{"formula": "Cs2Pb2Cl3Br3", "sg": "Pmmm, no. 47", "xc": "PBEsol", "computed band gap Eg [eV]": 1.50, "experimental value": "CsPbBr1.5Cl1.5 (alloy, Pnma): band gap 2.72 eV"}
{"formula": "cristobalite-type boron arsenate", "case": "V_As^{0} defect, vs. pure elements, 30 atoms/cell", "xc": "PBEsol", "defect formation energy [eV]": 8.14}
{"formula": "CoPtPdNi", "sg": "P4mm, no. 99", "case": "(110) surface, 5.6 Å slab", "xc": "PBE", "net magnetic moment μ [μ_B/atom]": 0.89}
{"formula": "InGaSc2O6", "sg": "Cm, no. 8", "xc": "SevenNet-0 (machine-learned potential)", "elastic Debye temperature θD [K]": 430.4}
{"formula": "Ni2GeSi", "sg": "Pmn21, no. 31", "case": "(100) surface, 10.1 Å slab", "xc": "LDA", "remark": "doubtful: it includes the strain energy of another functional's geometry", "surface energy γ [J m-2]": 2.05}
{"formula": "HfZr4Se10", "sg": "R-3m", "xc": "r2SCAN+SOC", "remark": "doubtful", "electronic density of states near the Fermi level (within about 0.4 eV) [states/eV per atom]": 0.265}
{"formula": "HfSnSeSTe2", "case": "two-dimensional crystal", "xc": "PET-OMat-S (machine-learned potential)", "E_mix (reference: HfSnSe2Te2 and HfSnS2Te2 sheets of the same type) [meV/atom]": 0.820}
{"formula": "rock-salt barium monotelluride", "case": "(110) surface, 12.5 Å slab", "xc": "HSE06", "ionization potential (IP) [eV]": 4.32, "experimental value": "BaTe (cubic, Fm-3m): ionisation energy 4.8 eV (298 K, photoelectric threshold)"}
{"formula": "Mo2Cr", "sg": "I4/mmm, no. 139", "case": "(110) surface, 8.7 Å slab", "xc": "PET-OMat-S (machine-learned potential)", "surface energy γ [J m-2]": 2.76}
{"formula": "rhombohedral germanium monoselenide", "sg": "R3m, no. 160", "case": "two-dimensional crystal, 1 monolayer", "xc": "LDA", "cleavage energy [J m-2]": 0.58}
{"formula": "TaNbSe8", "sg": "P422, no. 89", "case": "(110) surface, 16.7 Å slab", "xc": "PET-OMat-S (machine-learned potential)", "surface energy γ [J m-2]": 0.05}
{"formula": "Ti5MoN6", "sg": "C2/m", "case": "(100) surface, 8.9 Å film", "xc": "r²SCAN", "average nearest-neighbor distance ⟨dNN⟩ [Å]": 2.045, "extent of the slab's atomic coordinates along the surface normal [Å]": 7.527, "minimum atomic pair distance r_min [Å]": 1.984}
{"formula": "AuCu2I3", "sg": "P3m1, no. 156", "case": "V_I^{0} defect (site 3 of 6), 36-atom supercell", "xc": "PBEsol", "remark": "doubtful: the moment doesn't fit the electron count, so bands are partly filled on this k-mesh", "total magnetic moment per cell [μ_B]": 0.506, "highest spin magnetic moment among all atomic sites [μ_B]": 0.030}
{"formula": "Mn3NiF8", "sg": "P2/m", "case": "neutral Ni-on-Mn antisite (site 2 of 2), 24-atom cell", "xc": "PBEsol", "highest spin magnetic moment among all atomic sites [μ_B]": 4.418}
{"formula": "Pb3Sn3S5Se", "sg": "Cm, no. 8", "xc": "LDA", "remark": "doubtful: it includes the strain energy of another functional's geometry", "ΔHf [eV per atom]": -0.50}
{"formula": "hexagonal GdH3O3", "case": "(0001) surface, 7.2 Å slab", "xc": "PBE", "CBM depth below vacuum [eV]": 1.91}
{"formula": "fluorite-type CoSi2", "sg": "Fm-3m", "case": "(111) surface, 12.3 Å film", "xc": "LDA", "electronic density of states near the Fermi level (within about 0.2 eV) [states/eV per atom]": 0.518}
{"formula": "SnPtS3Se", "sg": "P3m1, no. 156", "case": "-0.8% biaxial strain in the (0001) plane, indexed on the ordered cell", "xc": "HSE06@PBE", "computed largest energy gap near the Fermi level [eV]": 1.257, "computed energy gap between occupied and unoccupied states [eV]": 1.257}
{"formula": "dysprosium orthoniobate", "sg": "P2/c, no. 13", "xc": "HSE06", "highest spin magnetic moment among all atomic sites [μ_B]": 4.941}
{"formula": "MgZn3O4", "sg": "P3m1, no. 156", "case": "Fe_Zn defect (site 2 of 3), 1 of 12 replaced", "xc": "PBE+U", "remark": "doubtful: the moment doesn't fit the electron count, so bands are partly filled on this k-mesh", "computed largest energy gap near the Fermi level [eV]": 1.346, "computed energy gap between occupied and unoccupied states [eV]": 0.000, "experimental value": "Mg0.25Zn0.75O (alloy, wurtzite, P63mc): band gap 3.8 eV (film, 300 K, optical absorption)"}
{"formula": "Ge7Si", "sg": "R3m", "case": "P substituting for Si, 1 in 4", "xc": "PBE", "lattice parameter a [Å]": 4.065, "unit cell dimension c [Å]": 39.67, "average distance from the dopant site to its 4 nearest neighbors [Å]": 2.482, "ΔV/V (per-atom volumes) [%]": 0.726}
{"formula": "hexagonal trisodium antimonide", "case": "(10-11) surface, 8.3 Å slab", "xc": "PBEsol", "ionization potential (IP) [eV]": 2.79, "experimental value": "Na3Sb (P63/mmc): ionisation energy 3.1 eV (film, photoelectric threshold energy, photoemission threshold)"}
{"formula": "rock-salt indium(III) nitride", "sg": "Fm-3m, no. 225", "case": "B_N defect, 1 of 16 replaced", "xc": "r²SCAN", "remark": "doubtful: the average over energy may be far from the value at the Fermi level itself, and can even change the other way", "electronic density of states near the Fermi level (within about 0.4 eV) [states/eV per atom]": 0.229}
{"formula": "In7SnSb6As2", "sg": "Fmm2, no. 42", "case": "dopants on nearby sites", "xc": "optB88-vdW", "computed energy gap between occupied and unoccupied states [eV]": 0.000}
{"formula": "Cs2H4AsPO8", "sg": "Pm", "xc": "r2SCAN+rVV10", "average volume per atom [A^3/atom]": 14.3}
{"formula": "Ta2O5", "sg": "Pmmn", "case": "(010) surface, 19.7 Å film", "xc": "revPBE", "CBM depth below vacuum [eV]": 4.12, "experimental value": "Ta2O5 (phase not stated): electron affinity 3.3 eV"}
{"formula": "magnesia", "xc": "r²SCAN", "polycrystalline longitudinal sound velocity [km s⁻¹]": 9.895, "transverse sound velocity vt of the polycrystalline aggregate [km s⁻¹]": 6.170, "elastic Debye temperature θD [K]": 965.0, "experimental value": "longitudinal speed of sound 9.707 km/s (rock salt, 300 K, Hill average from single-crystal constants, ultrasonic pulse), transverse speed of sound 6.05 km/s (298 K), Debye temperature 946 K (limit as T approaches 0 K)"}
{"formula": "omega-titanium", "case": "(10-10) surface, 6.6 Å slab", "xc": "PBEsol", "electronic density of states near the Fermi level (within about 0.2 eV) [states/eV per atom]": 1.828}
{"formula": "LaRhGe3", "sg": "I4mm, no. 107", "case": "(100) surface, 4.5 Å slab", "xc": "PBE", "average nearest-neighbor distance ⟨dNN⟩ [Å]": 2.634, "extent of the slab's atomic coordinates along the surface normal [Å]": 2.652, "minimum atomic pair distance r_min [Å]": 2.475}
{"formula": "ScZnAlO4", "sg": "R3m, no. 160", "xc": "MACE-MPA-0 (machine-learned potential)", "second-order elastic constant C44 [GPa]": 50.34}
{"formula": "HfZrSi2O8", "sg": "I-4m2, no. 119", "case": "V_Si^{0} defect (site 1 of 2), vs. pure elements, 36 atoms/cell", "xc": "PBEsol", "remark": "doubtful: it includes the strain energy of another functional's geometry", "defect formation energy [eV]": 15.22}
{"formula": "SnGeSTe", "sg": "R3m, no. 160", "case": "Bi_Ge defect, 1 of 7 replaced", "xc": "r2SCAN+rVV10", "lattice parameter a [Å]": 4.151, "unit cell dimension c [Å]": 21.43, "average distance from the dopant site to its 6 nearest neighbors [Å]": 3.027, "ΔV/V (per-atom volumes) [%]": 2.108}